Computed values

compound & space group & case & theory & volume per atom [Å³/atom] & expt. \\
\hline
As$_6$B$_5$Ga & Pmm2, No. 25 & uniaxial [001] strain of -1% & DFT-r2SCAN & 15 & - \\
wurtzite GaSb & P63mc & - & DFT-PBEsol & 28 & - \\
face-centered cubic Pt & - & - & DFT-r2SCAN & 15 & volume = 15.09 Å³/atom (diffraction) \\
Ge$_2$InNa$_5$ & P2$_1$/m, No. 11 & uniaxial [100] strain of -0.8% & DFT-PBEsol & 27 & - \\
ZnTa2O6 & P42/mnm & - & PET-OMat-S (machine-learned potential) & 12 & ZnTa2O6 (Pbcn): volume = 11.32 Å³/atom (diffraction) \\
C$_5$Si$_3$ & P3m1, No. 156 & under an applied pressure of 2 GPa & PET-OMat-S (machine-learned potential) & 9 & - \\
InTe-I & - & uniaxial [110] strain of -1.5% & DFT-PBE & 33 & unstrained InTe (Fm-3m): volume = 29.22 Å³/atom (diffraction) \\
cubic CdTe & - & (001)-plane biaxial strain: -1.5% & DFT-r2SCAN & 35 & unstrained CdTe (F-43m): volume = 34.01 Å³/atom (diffraction) \\